DFT results

Calculations on rutile SnO2 in P42/mnm (+0.75% biaxial strain in the (100) plane) with PET-OMat-S+D3(BJ) (machine-learned potential) yield a lattice thermal conductivity (κxx + κyy + κzz)/3 at 300 K of 34.22 W/(m K), a lattice thermal conductivity perpendicular to the c axis at 300 K of 29.19 W/(m K), a κL,c(300 K) of 44.27 W/(m K) and a Tr(κL)/3 at 300 K with zero isotopic mass variance of 35.90 W/(m K). As measured, unstrained SnO2 (P42/mnm) has a thermal conductivity of 30.2 W/(m K) (ceramic, 310.5 K, 98 wt% SnO2, bulk density 6.56 g/cm3). As measured, unstrained SnO2 (rutile, P42/mnm) has a thermal conductivity of 55 W/(m K) (in the basal plane). As measured, unstrained SnO2 (tetragonal, P42/mnm) has a thermal conductivity of 51.4 W/(m K) (single crystal, along c, 298 K, laser flash). Calculations on SiSSe in Cmmm (at 4 GPa) with r²SCAN+D3(BJ) (remark: doubtful) yield a lattice thermal conductivity (κxx + κyy + κzz)/3 at 300 K of 11.38 W/(m K) and a Tr(κL)/3 at 300 K with zero isotopic mass variance of 12.05 W/(m K). With PET-OMat-S+D3(BJ) (machine-learned potential), we obtain for delafossite YCuO₂ in R-3m, rhombohedral (+3% shear deformation between [11-20] and [1-100]) a lattice thermal conductivity (κxx + κyy + κzz)/3 at 300 K of 15.55 W/(m K), a lattice thermal conductivity perpendicular to the c axis at 300 K of 13.93 W/(m K), a κL,c(300 K) of 18.78 W/(m K) and a Tr(κL)/3 at 300 K with zero isotopic mass variance of 15.68 W/(m K). With r2SCAN, we obtain for zinc-blende aluminium nitride a lattice thermal conductivity (κxx + κyy + κzz)/3 at 300 K of 302.4 W/(m K) and a Tr(κL)/3 at 300 K with zero isotopic mass variance of 302.9 W/(m K). Measurements on AlN (wurtzite, P63mc) find a thermal conductivity of 2.85 W/(cm K) (300 K, highest measured value). Calculations on wakefieldite (yttrium vanadate) (+1.5% strain applied along the [001] axis) with PET-OMAD-S (machine-learned potential) yield a lattice thermal conductivity (κxx + κyy + κzz)/3 at 300 K of 6.333 W/(m K), a lattice thermal conductivity perpendicular to the c axis at 300 K of 5.302 W/(m K), a κL,c(300 K) of 8.394 W/(m K) and a Tr(κL)/3 at 300 K with zero isotopic mass variance of 6.342 W/(m K). In experiments on YVO4 (I41/amd), the thermal conductivity is 9.5 W/(m K) (single crystal, along c, undoped, approximate literature average). In experiments on unstrained YVO4 (I41/amd), the thermal conductivity is 8.9 W/(m K) (in the basal plane, 295 K, quasi-one-dimensional flash method). Calculations on Ag₂GeS₃ in Cmc2₁, orthorhombic with PET-OMat-S (machine-learned potential) yield a lattice thermal conductivity (κxx + κyy + κzz)/3 at 300 K of 0.388 W/(m K) and a Tr(κL)/3 at 300 K with zero isotopic mass variance of 0.390 W/(m K). Measurements on it find a thermal conductivity of 0.26 W/(m K) (polycrystal, 91% dense, 300 K, PPMS thermal transport). With r2SCAN, we obtain for ordered Cs₀.₅Rb₀.₅ZnAs in P-3m1, trigonal a lattice thermal conductivity (κxx + κyy + κzz)/3 at 300 K of 2.543 W/(m K), a lattice thermal conductivity perpendicular to the c axis at 300 K of 3.278 W/(m K), a κL,c(300 K) of 1.074 W/(m K) and a Tr(κL)/3 at 300 K with zero isotopic mass variance of 2.591 W/(m K). Calculations on ordered Mg₀.₅Zn₀.₅O in P-3m1, trigonal (+0.5% strain applied along the [0001] axis) with r2SCAN yield a lattice thermal conductivity (κxx + κyy + κzz)/3 at 300 K of 7.035 W/(m K), a lattice thermal conductivity perpendicular to the c axis at 300 K of 8.427 W/(m K), a κL,c(300 K) of 4.251 W/(m K) and a Tr(κL)/3 at 300 K with zero isotopic mass variance of 7.194 W/(m K). With PET-OMat-S (machine-learned potential), we obtain for GeC₇ in P-43m, cubic a lattice thermal conductivity (κxx + κyy + κzz)/3 at 300 K of 111.2 W/(m K) and a Tr(κL)/3 at 300 K with zero isotopic mass variance of 135.8 W/(m K). With PBEsol, we obtain for α-germanium monotelluride in R3m, rhombohedral (at p = 2 GPa) (remark: doubtful) a lattice thermal conductivity (κxx + κyy + κzz)/3 at 300 K of 5.725 W/(m K), a lattice thermal conductivity perpendicular to the c axis at 300 K of 5.893 W/(m K) and a Tr(κL)/3 at 300 K with zero isotopic mass variance of 5.855 W/(m K). In experiments on GeTe (R3m), the thermal conductivity is 3 W/(m K) (1e+21 carriers per cm³, 300 K, lattice part, pristine, p-type). In experiments on GeTe (R3m) at ambient pressure, the thermal conductivity is 4.4 W/(m K). With PET-OMat-S (machine-learned potential), we obtain for Al2PAs in Pmc21 (+1% uniaxial strain along [100]) a lattice thermal conductivity (κxx + κyy + κzz)/3 at 300 K of 38.90 W/(m K) and a Tr(κL)/3 at 300 K with zero isotopic mass variance of 38.90 W/(m K). Calculations on GaScO₃ in R3c, rhombohedral with PET-MAD-S 1.6 (machine-learned potential) yield a lattice thermal conductivity (κxx + κyy + κzz)/3 at 300 K of 9.285 W/(m K), a lattice thermal conductivity perpendicular to the c axis at 300 K of 9.185 W/(m K), a κL,c(300 K) of 9.486 W/(m K) and a Tr(κL)/3 at 300 K with zero isotopic mass variance of 9.319 W/(m K).